Calculated properties

compound & space group & system & method & remark & result & experiment \\
\hline
Zr4InCdC2 & P-6m2 & - & PET-MAD-S 1.6 (machine-learned potential) & - & bulk elastic modulus 104 GPa & - \\
orthorhombic CaScAgTe3 & Cmcm & - & r2SCAN meta-GGA & - & V/N 28.2 Å3/atom & - \\
ZrMnGe & I4/mmm & - & r2SCAN meta-GGA & - & D(E) averaged from about 0.2 eV below to about 0.2 eV above E$_{F}$ 0.515 states/eV per atom; spin polarization near the Fermi level -17.56 %; largest atomic spin magnetic moment 3.787 μB & - \\
CH$_{3}$N$_{3}$O$_{2}$S & P$\bar{1}$ & - & HSE06+BSE & - & binding energy of the lowest zero-momentum exciton 3.953 eV; excitation energy of the lowest-lying bright excitonic state 4.321 eV & - \\
CsSe$_{3}$ & P$\bar{1}$ & under uniaxial strain of +0.8% in the [001] direction & PBE0 & - & calculated bandgap 2.47 eV & - \\
Rh$_{2}$MnSe$_{6}$ & C2/m & - & r2SCAN meta-GGA & - & net spin moment 0.27 Bohr magnetons per atom & - \\
HfS3 & Cmcm & -1% biaxial strain in the (010) plane & HSE06+D3 & - & first-shell S bond distance (max.) 2.673 Å; out-of-plane strain normal to (010) 0.432 % & - \\
ScSi$_{2}$ & Cmcm & - & DFT-LDA & - & V/N 15.8 Å3/atom & ScSi2 (P6/mmm): volume = 15.02 Å³/atom (diffraction) \\
Mg6GeO8 & Fm-3m & - & DFT-LDA & doubtful: it includes the strain energy of another functional's geometry & E$_{f}$ -2.94 eV per atom & - \\
ZrTaSTe$_{3}$ & P3m1 & - & r2SCAN+D3(BJ) & - & E$_{f}$ -0.85 eV per atom & - \\
Mg$_{7}$Se$_{5}$Te$_{2}$ & R3m & under uniaxial strain of -1% in the [11$\bar{2}$0] direction & r2SCAN meta-GGA & - & calculated minimum direct energy gap 2.144 eV & - \\
ordered Ir$_{3}$Sn$_{0.5}$Ge$_{0.5}$ & P4$_{2}$/mcm & - & r2SCAN meta-GGA & - & D(E) averaged from about 0.4 eV below to about 0.4 eV above E$_{F}$ 0.625 states/eV per atom; configurational energy (I$\bar{4}$2m ordering taken as zero) 16.17 meV per atom & - \\
Mn$_{4}$Co$_{3}$Pt & P4/mmm & lattice fixed to that of Mn$_{4}$Co$_{3}$Ni & HSE06 hybrid DFT & doubtful: the cells may be in different spin or electronic states, so their differences needn't come from the stated change & net spin moment 2.22 Bohr magnetons per atom & - \\
CuSnSb$_{2}$ & I$\bar{4}$2d & biaxial ε$_{∥}$ = -0.75%, (001) plane & r2SCAN meta-GGA & - & out-of-plane strain normal to (001) 1.128 % & - \\
Ga$_{4}$B$_{3}$N$_{6}$Sb & R3m & - & PET-OMat-S (machine-learned potential) & without LO-TO splitting & highest phonon wavenumber at q = 0 (without LO–TO splitting) 1090 1/cm & - \\
Cu2CdSnSeTe3 & Cm & -2% uniaxial strain along [100] & DFT (PBEsol) & - & D(E) averaged from about 0.2 eV below to about 0.2 eV above E$_{F}$ 0.062 states/eV per atom; E$_{strain}$ 1.994 meV per atom; σ$_{uniaxial}$ (tensile > 0) -1.114 GPa & - \\